r2SCAN+U, at 300 K with vibrations predicts that huanzalaite (MgO$_4$W) has a mean atomic volume at T = 300 K including lattice vibrations from r2SCAN with a Hubbard U correction of 11.06 Å³ per atom. When it is measured, the volume is 10.98 Å³/atom (diffraction).
r2SCAN+U+rVV10, at 300 K with vibrations predicts that Ni2GeO4 [Fd-3m] has a mean atomic volume at T = 300 K including lattice vibrations from r2SCAN with a Hubbard U correction of 10.01 Å³ per atom.
r2SCAN+U, at 300 K with vibrations gives tetragonal spinel Cr$_2$CuO$_4$ a mean atomic volume at T = 300 K including lattice vibrations from r2SCAN with a Hubbard U correction of 10.34 Å³ per atom. Measurements on it find a volume of 10.13 Å³/atom (295 K, diffraction).
r2SCAN+U, at 300 K with vibrations gives the gallium molybdenum oxide GaMoO$_4$ [I4$_1$md] a mean atomic volume at T = 300 K including lattice vibrations from r2SCAN with a Hubbard U correction of 10.70 Å³ per atom.